AM05 predicts that TaWNb2P4 (Amm2, No. 38) has a cell volume per atom of 15.1 Å3/atom. LAK gives Zr5Bi3Sb (P63/mcm) a cell volume per atom of 24.6 Å3/atom. MACE-MPA-0 (machine-learned potential) predicts that infinite-layer CaCuO2 (+3.6% isotropic strain within the (001) plane) has a cell volume per atom of 12.8 Å3/atom. DFT (PBE) predicts that Ir2RhNiAl4 (P4mm, No. 99) (+0.75% isotropic strain within the (001) plane) has a cell volume per atom of 13.3 Å3/atom. DFT (PBE) predicts that Sc2GaN3 (I4/mmm, No. 139) has a cell volume per atom of 11.1 Å3/atom. PBE+U predicts that Ba2Mn5Ge3O18 (P-6) has a cell volume per atom of 15.0 Å3/atom. DFT (r2SCAN) gives cubic BaTiO3 (Pm-3m) a cell volume per atom of 12.9 Å3/atom. Measurements on BaTiO3 (Pm-3m) find a volume of 12.89 Å³/atom (diffraction). SevenNet-0 (machine-learned potential) gives ErNbO4 (I-4m2) (+3% biaxial strain in the (001) plane) a cell volume per atom of 15.3 Å3/atom. DFT-LDA predicts that AgInAsCl (P3m1, No. 156) has a cell volume per atom of 26.5 Å3/atom. MACE-MPA-0 (machine-learned potential) gives YLuO3 (P3m1, No. 156) (uniaxial strain ε = +2.4% along [0001]) a cell volume per atom of 13.4 Å3/atom. DFT (PBEsol) predicts that Pb2TiSnO6 (P4/mmm, No. 123) (pressure: 10 GPa) has a cell volume per atom of 12.2 Å3/atom. DFT (PBEsol) predicts that LaH2 (P42/mnm, No. 136) has a cell volume per atom of 15.9 Å3/atom. In experiments on LaH2 (Fm-3m), the volume is 15.17 Å³/atom (diffraction).